First-principles data

Q: What does r2SCAN+rVV10 give for Y2GeI2 in R-3m?
A: The electron DOS mass is 1.93 m_e, the smallest principal value of the conduction-band effective mass tensor is 0.26 m_e, the maximum directional electron effective mass is 10.7 m_e, the energy separation to the next conduction band at the CBM is 2.44 eV, the hole density-of-states effective mass is 1.96 m_e and the lowest hole effective mass in any crystal direction is 0.64 m_e.

Task: estimate the r2SCAN result for Ga7Zr3N10 in R3m.
Answer: calculated band gap 0.00 eV

Experiment gives InTe (Fm-3m) a volume of 29.22 Å³/atom (diffraction).
Task: estimate the r2SCAN+rVV10 result for InTe in C2/m.
Answer: mean atomic volume 36.7 Å³ per atom

Task: estimate the derived from r2SCAN+U and from harmonic phonons (PBEsol) result for CuNiMn$_{2}$O$_{6}$ in R3, No. 146.
Answer: volumetric heat capacity at 298 K (PBEsol, harmonic approximation) 3.25 MJ/(m³·K)

Task: estimate the r2SCAN result for TaReP2 in P-6m2.
Answer: magnetization M 0.00 μ_B/atom

Task: estimate the r2SCAN result for Li$_{2}$ZnSi$_{2}$ in I4$_{1}$/amd, No. 141.
Answer: mean atomic volume 14.8 Å³ per atom

When ThPb3 (Pm-3m) is measured, the density is 12.31 g/cm³ (L12, X-ray density, X-ray powder diffraction).
Task: estimate the r2SCAN result for ThPb3 in Pm-3m.
Answer: crystallographic density D$_{x}$ 12.09 g/cm3, energy relative to competing phases 0 meV/atom, cohesive energy per atom 3.92 eV/atom and density of states at the Fermi level 0.76 per eV per atom

Q: What does r2SCAN, fully quasi-harmonic give for Mg$_{3}$Pd$_{2}$AuH$_{3}$ in P$\bar{3}$m1, No. 164?
A: The α$_{V}$/3 at 300 K (r2SCAN, full QHA) is 26.7 ppm/K.